First-principles data

Formula, Space group, Case, Method, Remark, Result, lab value
ThGe2, I41/amd, -2.25% biaxial strain in the (001) plane, SevenNet-0 (machine-learned potential), -, volume per atom 22.7 A^3/atom, -
WMoO6, P4/mmm, at 5 GPa, DFT-PBE, -, volume per atom 13.8 A^3/atom, -
monoclinic cadmium zinc sulfide Cd2ZnS3, #5, (001) plane strained biaxially by -1%, Stillinger-Weber (force field), -, strain energy Es 1.671 meV per atom; average of the two in-plane principal stresses (tension taken as positive) -1.188 GPa, -
Li2PdAu, Fm-3m, -, DFT (LDA), -, DOS within ~0.2 eV of EF 0.213 states/eV per atom; Fermi-surface average of vF 10.95 10⁵ m/s, -
monoclinic ZnV2O6 (zinc metavanadate), #5, 5 GPa, HSE06+D3(BJ), -, calculated bandgap 3.52 eV, "ZnV2O6 (C2): optical gap = 2.09 eV (from a Tauc plot for an indirect gap, at an unstated temperature, by diffuse reflectance, on a powder)"
orthorhombic hafnium tungsten oxide HfWO5, #31, -, HSE06@PBE, -, calculated bandgap 2.29 eV, -
AsTaF8, Cmmm, -, PET-MAD-S 1.6+D3(BJ) (machine-learned potential), -, isotropic shear modulus μ (Hill approximation) 13.69 GPa; E_VRH 33.32 GPa; Poisson's ratio (Hill) 0.217, -
orthorhombic hafnium niobium oxide Hf3NbO8, #38, (001) plane strained biaxially by +2.25%, WC, doubtful, DOS within ~0.4 eV of EF 0.305 states/eV per atom, -
tetragonal lanthanum silver titanium oxide LaAgTi2O6, #123, (001) plane strained biaxially by +1.2%, PBEsol+U, doubtful, conduction-band effective mass 0.71 mₑ, -
IrSn2, Fm-3m, at 3 GPa, DFT-PBEsol, -, calculated bandgap 0.00 eV, "IrSn2 (Fm-3m) at ambient pressure: band gap = 0 eV (a metal, no gap)"
tetragonal lanthanum titanium aluminum oxide La3Ti2AlO9, #123, -, DFT-PBEsol, -, DOS within ~0.4 eV of EF 0.319 states/eV per atom, -
NaCl-type lanthanum arsenide, -, -, MACE-MPA-0 (machine-learned potential), without LO-TO splitting, ω_max(Γ) 120 cm-1, -
rhombohedral Zn5SSe4, #160, (0001) plane strained biaxially by +1%, DFT-r2SCAN, -, conduction-band effective mass 0.14 mₑ, -
tetragonal TaAs (tantalum arsenide), #109, (001) plane strained biaxially by +1%, MACE-MPA-0 (machine-learned potential), -, volume per atom 17.7 A^3/atom, -
cubic hafnium nickel silicide HfNiSi, #216, (001) plane strained biaxially by +1.5%, DFT-PBEsol, -, directionally averaged hole effective mass (harmonic mean) 0.606 mₑ; strain energy Es 6.773 meV per atom; average of the two in-plane principal stresses (tension taken as positive) 4.631 GPa, -
cubic CeTe (cerium monotelluride), #225, -, DFT-PBE, -, magnetization M 0.48 μ_B/atom, -
SnSiO4, P21, -, DFT-PBE, -, crystallographic density Dx 3.513 g/cc; average nearest-neighbor distance 1.745 Å; cell length a 5.296 Å; lattice constant b 4.862 Å; lattice parameter c 7.741 Å; conventional-cell β 90.04 °, -
β-silver bismuth selenide, -, (11-20) plane strained biaxially by -1.2%, DFT-PBE, -, lattice parameter c 19.62 Å; crystallographic density Dx 7.898 g/cc; average nearest-neighbor distance 2.866 Å; shortest bond length from Bi to its first coordination sphere 2.970 Å; maximum distance from Bi to its first-shell neighbors 2.983 Å; strain perpendicular to the (11-20) plane 1.212 %, "unstrained AgBiSe2 (P-3m1): density = 7.95 g/cm³ (300 K, X-ray density); unstrained AgBiSe2 (R-3m): a = 4.165, c = 19.793 Å (diffraction)"
tetragonal sodium antimonide NaSb, #123, (001) plane strained biaxially by +1%, DFT-PBEsol, -, cell length a 3.270 Å; lattice parameter c 4.788 Å; crystallographic density Dx 4.695 g/cc; average nearest-neighbor distance 3.270 Å; shortest bond length from Sb to its first coordination sphere 3.270 Å; maximum distance from Sb to its first-shell neighbors 3.328 Å, unstrained NaSb (P21/c): density = 4.03 g/cm³ (X-ray)
zinc blende beryllium sulfide, -, "ε_[001] = +0.75%, uniaxial", DFT (LDA), -, volume per atom 13.8 A^3/atom, -
orthorhombic intermetallic MnCoNi2, #47, -, DFT-r2SCAN, -, magnetization M 0.00 μ_B/atom, -
Mo6SbS8, R-3, -, DFT-r2SCAN, -, DOS within ~0.4 eV of EF 0.357 states/eV per atom, -
C15 ZrZn2, #227, -, MACE-MPA-0 (machine-learned potential), -, volume per atom 16.7 A^3/atom, volume = 16.86 Å³/atom (diffraction)
tetragonal intermetallic Y2CoGa8, #123, "ε_[001] = +1%, uniaxial", DFT-PBE, -, average Poisson strain -0.234 %, -
hexagonal gadolinium niobium antimonide Gd3NbSb5, #193, -, PBE+U, -, magnetization M 0.80 μ_B/atom, -
monoclinic magnesium mercury zinc telluride MgHg3ZnTe5, #8, lattice parameters set to MgCd3ZnTe5 values, DFT-PBEsol, doubtful: the gap is so narrow that the bands may be crossed or inverted, calculated bandgap 0.07 eV, -
orthorhombic lithium silver oxide LiAg3O2, #72, (001) plane strained biaxially by +2%, DFT-PBE, -, calculated bandgap 0.70 eV, -
Zr3CN, R-3, -, DFT-PBEsol, -, DOS within ~0.2 eV of EF 0.726 states/eV per atom; isotropic shear modulus μ (Hill approximation) 98.54 GPa; E_VRH 253.5 GPa; C11 324.2 GPa; C12 150.4 GPa; C13 120.6 GPa, -
rhombohedral WTaCAl, #160, -, PW91, -, volume per atom 14.3 A^3/atom, -
tetragonal intermetallic Mg7La, #123, (001) plane strained biaxially by +1%, DFT-PBEsol, without LO-TO splitting, ω_max(Γ) 237 cm-1, -
orthorhombic GeS, Pnma, -, rSCAN, -, calculated minimum direct band gap 1.363 eV, "smallest direct gap = 1.6 eV (single crystal, room-temperature absorption)"
Hf3InN4, Pm-3m, -, DFT-r2SCAN, -, B0 237 GPa, -